Computed values

compound & symmetry & theory & volume [Å^3/atom] & measured \\
\hline
Ba1 O6 Ru1 Sb1 & No. 149 & r2SCAN & 15.5 & - \\
ZrRh3In2 & P4/mmm & r2SCAN & 16.9 & - \\
Sr3NI3 & C2/m & r2SCAN+rVV10 & 35.4 & - \\
K4GdNp3O12 (potassium gadolinium neptunium oxide) & No. 12 & r2SCAN+U & 15.7 & - \\
CrIrI6 (chromium iridium iodide) & No. 5 & r2SCAN+U+rVV10 & 33.6 & - \\
Sr2OsN2 (strontium osmium nitride) & No. 12 & r2SCAN & 18.2 & - \\
Y5Ir4Ge10 (yttrium iridium germanide) & No. 127 & r2SCAN & 19.1 & - \\
In4S3 (indium sulfide) & No. 58 & r2SCAN+rVV10 & 25.3 & - \\
CoNi2 intermetallic & No. 11 & r2SCAN & 10.6 & - \\
Ge1 Lu2 O5 & No. 14 & r2SCAN & 12.8 & - \\
Tl2PbSnF6 (thallium lead tin fluoride) & No. 1 & r2SCAN & 20.1 & - \\
Mo5Pt3 intermetallic & No. 65 & r2SCAN & 15.3 & - \\
Mn5Co24 intermetallic & No. 217 & r2SCAN & 11.4 & - \\
C5H4O2N2 & No. 11 & r2SCAN+rVV10 & 9.4 & volume = 10.17 Å³/atom (293 K, diffraction) \\
UFe2P2 & I4/mmm & r2SCAN & 14.2 & - \\
RaSr2P2 (radium strontium phosphide) & No. 164 & r2SCAN+rVV10 & 35.2 & - \\
La2RhPt intermetallic & No. 11 & r2SCAN & 24.5 & - \\
V4AuInC2 (vanadium gold indium carbide) & No. 187 & r2SCAN & 12.8 & - \\
BiMn2Se4 (bismuth manganese selenide) & No. 63 & r2SCAN & 22.6 & - \\
FeCo4Pt3 intermetallic & No. 71 & r2SCAN & 12.9 & - \\
Eu3NpO7 (europium neptunium oxide) & No. 2 & r2SCAN & 15.0 & - \\
Rb3NpPu3Te8 & R-3m & r2SCAN+rVV10 & 40.6 & - \\
SrScIn & P63/mmc & r2SCAN & 30.0 & - \\
Br2 Se1 & No. 227 & r2SCAN+rVV10 & 70.0 & - \\
ordered Ba0.25Sr0.75Mg2 & No. 160 & r2SCAN & 32.1 & - \\
Ga2 Li2 S1 Se3 & No. 5 & r2SCAN & 22.4 & - \\
YCo intermetallic & No. 62 & r2SCAN & 21.0 & - \\
Hf8MnCo2 intermetallic & No. 12 & r2SCAN & 18.7 & - \\
Li2CdUS4 & P2/m & r2SCAN & 20.0 & - \\
Ti5NbIr6 intermetallic & No. 71 & r2SCAN & 15.0 & - \\
Sc3AlB4 (scandium aluminum boride) & No. 47 & r2SCAN & 12.2 & - \\
Rb2Pr2PaSe6 & C2/m & r2SCAN+rVV10 & 34.9 & - \\